Computed values

gupeiite (triiron silicide); AM05; incompressibility 225 GPa
thallium lead iodide (Cmcm), r2SCAN+rVV10 optimized structure; PBEsol-1/2; calculated energy gap 3.2 eV; vs experiment: band gap = 2.25 eV (single crystal)
CsCeCdSe3 (Cmcm); revTPSS; lattice parameter a 4.407 Å; length of lattice vector b 16.136 Å; c-axis lattice parameter 11.392 Å; vs experiment: a = 4.388, b = 15.758, c = 11.424 Å (153 K, diffraction, on the paper's own axes)
orthorhombic palladium monogermanide; r2SCAN+rVV10; average volume per atom 16 A^3/atom; vs experiment: volume = 15.75 Å³/atom (diffraction)